formula & space group & case & method & lowest optical phonon at Γ (negative if imaginary) by HSE06 [cm⁻¹] & highest phonon at Γ without the LO shift by HSE06 [cm⁻¹] & lowest phonon among the waves that double the cell (negative if imaginary) by HSE06 [cm⁻¹] & most imaginary phonon (negative, or 0 if there is none) by HSE06 [cm⁻¹] & top of the phonon spectrum by HSE06 [cm⁻¹] & mean phonon frequency by HSE06 [cm⁻¹] & experiment \\
\hline
SrCaV$_4$O$_8$ & C2, No. 5 & element: Sr & harmonic phonons in HSE06 (with PBEsol+U's Born charges) & 118 & 691 & 63 & 0 & 723 & 360 & - \\
Li$_2$O$_2$ & C2/m, No. 12 & element: Li & harmonic phonons in HSE06 (as a correction to r2SCAN's) & 225 & 947 & 111 & 0 & 947 & 414 & Li2O2 (P63/mmc): highest zone-centre phonon 788 cm⁻¹ (powder, Raman) \\